Relaxed structures from a DFT study of La on Zn's site in ZnSe (F-43m)

They can include metastable forms and reference structures, such as a clean host or a free molecule. Learned potentials proposed many of the starting structures, and made any amorphous part.

A periodic cell (LaSe27Zn26, charge +1), relaxed in r2SCAN:
54
Lattice="-8.4998 0 8.4998 0 8.4998 8.4998 -8.4998 8.4998 0" pbc="T T T"
Zn -2.83 2.878 0.054
Zn -5.667 2.895 2.839
Zn -2.914 0.1 2.916
Zn -0.037 2.887 2.856
Zn -8.487 5.603 2.963
Se -4.246 4.291 4.257
Se -7.085 7.124 4.257
Se -9.92 9.955 4.269
Zn -5.578 0.099 5.582
Zn -8.459 2.878 5.674
Zn -2.833 2.892 5.674
Zn -11.316 5.698 5.682
Zn -5.664 5.71 5.665
Zn -8.51 8.54 5.684
Zn -5.659 11.338 5.68
Se -7.078 4.295 7.089
Se -9.912 7.109 7.089
Se -4.256 7.117 7.094
Se -7.081 9.937 7.093
Se -12.732 9.951 7.085
Se -9.902 12.797 7.1
Zn -5.643 2.896 8.457
Zn -14.033 5.592 8.523
Zn -2.949 5.606 8.479
Zn -8.496 5.712 8.508
Zn -11.317 8.533 8.497
Zn -5.676 8.534 8.519
Zn -8.496 11.356 8.504
La -8.431 16.623 8.536
Se -9.909 4.292 9.929
Se -12.742 7.118 9.919
Se -7.075 7.103 9.928
Se -9.904 9.936 9.918
Se -4.262 9.959 9.928
Se -12.779 12.721 9.94
Se -7.095 12.804 9.912
Se -15.48 10.062 10.01
Se -10.231 15.319 10.225
Zn -11.331 5.706 11.344
Zn -5.665 5.693 11.332
Zn -8.485 8.532 11.329
Zn -11.321 11.338 11.33
Zn -14.127 8.526 11.373
Se -7.077 9.957 12.742
Se -15.553 12.713 12.715
Se -9.901 7.111 12.753
Se -12.729 9.931 12.769
Se -9.93 12.71 12.804
Se -12.738 15.592 12.754
Zn -8.517 5.592 14.049
Zn -11.34 8.521 14.162
Se -15.25 15.297 15.254
Se -9.961 10.014 15.548
Se -12.688 12.71 15.572
